Calculated properties

At the revTPSS level, zinc-blende SiGe (F-43m) shows a volume of 21.5 Å³/atom.
According to PBE+D3(BJ), rock-salt cadmium sulphide (started as Pmmn) has a theoretical band gap of 0.22 eV. When CdS (P63mc) is measured, the band gap is 2.58 eV (at 1.3 K).
At the HSE06 level, stishovite (silicon dioxide) shows a theoretical smallest direct gap of 7.090 eV. When it is measured, the optical gap is 8.75 eV (single crystal, 290 K, optical absorption threshold).
According to PBEsol, cubic SZO (at 6 GPa) has a volume of 13.7 Å³/atom. In the lab, SrZrO3 (Pnma) at ambient pressure shows a volume of 13.79 Å³/atom (diffraction).
According to MACE-MPA-0 (machine-learned potential), Sr2RuSnO6 (I4/m) (-1% biaxial strain in the (100) plane) (remark: not the ground state) has a volume of 13.1 Å³/atom.
According to PET-MAD-S 1.6 (machine-learned potential), Ta4Nb4As3P5 (Pm) has an energy of formation of -0.93 eV/atom.
At the r2SCAN level, bcc Fe (Im-3m) shows a bulk modulus of 181 GPa. Experiment gives it a bulk modulus of 169.8 GPa (bcc).
At the PBEsol level, Y2Co2O3S3 (P-4m2) shows a density of states within about 0.2 eV of the Fermi level of 0.646 states/eV per atom, a spin polarisation near the Fermi level of -32.19 % and a largest spin moment on one atom of 0.483 μB.
According to SevenNet-0 (machine-learned potential), Sr2TiPbO6 (P4/mmm) has a shear modulus (Hill average) of 74.96 GPa, a Young's modulus (Hill average) of 188.7 GPa, an elastic constant C11 of 249.0 GPa, an elastic constant C12 of 67.99 GPa, an elastic constant C13 of 70.29 GPa and an elastic constant C33 of 257.1 GPa.
At the PBE level, TaMo2 (I4/mmm) shows a theoretical band gap of 0.00 eV.
At the r2SCAN level, Rh2As (Fm-3m) shows a lattice constant a of 5.695 Å, a density of 10.09 g/cm³ and a mean distance to the nearest neighbour of 2.466 Å. Measurements on Rh2As (Fm-3m) find a = 5.678 Å (α, anti-CaF2 type (C1)).
According to HSE03, aluminum nitride (AlN) (-0.75% biaxial strain in the (0001) plane) has a theoretical band gap of 5.45 eV. Experimentally, unstrained AlN (wurtzite, P63mc) has a band gap of 6.23 eV (direct).
According to LDA, WMoS2Se2 (Cm) (-0.5% biaxial strain in the (100) plane) has a volume of 18.4 Å³/atom.
According to r2SCAN, Ti2NbAlC2 (P3m1) (at 12 GPa) has a volume of 12.2 Å³/atom.
According to PBEsol, CdFeO2 (P4/mmm) (at 4.5 GPa) has a density of states within about 0.2 eV of the Fermi level of 0.505 states/eV per atom, a mean Fermi velocity of 3.628 10⁵ m/s, a spin polarisation near the Fermi level of -61.98 % and a largest spin moment on one atom of 2.819 μB.
At the PBE level, YAuO3 (R32) (remark: doubtful: it includes the strain energy of another functional's geometry) shows an energy of formation of -1.50 eV/atom.
At the SevenNet-0 (machine-learned potential) level, Ti5S8 (C2/m) (+2.4% biaxial strain in the (001) plane) shows an energy relative to the unstrained cell of 6.748 meV/atom and a mean in-plane stress, positive in tension of 2.374 GPa.
According to PBEsol, Ba4Zr3SnO12 (P4/mmm) (+2% biaxial strain in the (001) plane) has a theoretical smallest direct gap of 2.948 eV.
According to PBE, ordered CdS0.5Se0.5 (Cm) has an energy relative to the Cm order with 44% unlike pairs of 1.217 meV/atom.
At the GFN1-xTB (tight binding) level, PdNi7Si8 (Cm) (-1% biaxial strain in the (001) plane) (remark: doubtful: it relaxed to a cell whose proportions differ from the given one's by over 8%) shows an energy relative to the unstrained cell of 1.204 meV/atom and a mean in-plane stress, positive in tension of -1.341 GPa.
According to SevenNet-l3i5 (machine-learned potential), PbSi2CGe2 (Imm2) (remark: without LO-TO splitting) has a top optical phonon of 866 cm-1.
According to PBEsol, Ba2YBiO6 (P4/mmm) has an energy of formation of -2.44 eV/atom.
According to TPSS, AlBNAs (Pmm2) (at 8 GPa) has a density of states within about 0.2 eV of the Fermi level of 0.185 states/eV per atom and a mean Fermi velocity of 8.629 10⁵ m/s.
According to PBE, Sn3Ge8Si3 (Cm) (+2.25% uniaxial strain along [001], other dimensions held) has a mean distance to the nearest neighbour of 2.512 Å, a shortest distance from Sn to its first shell of neighbours of 2.605 Å and a longest distance from Sn to its first shell of neighbours of 2.830 Å.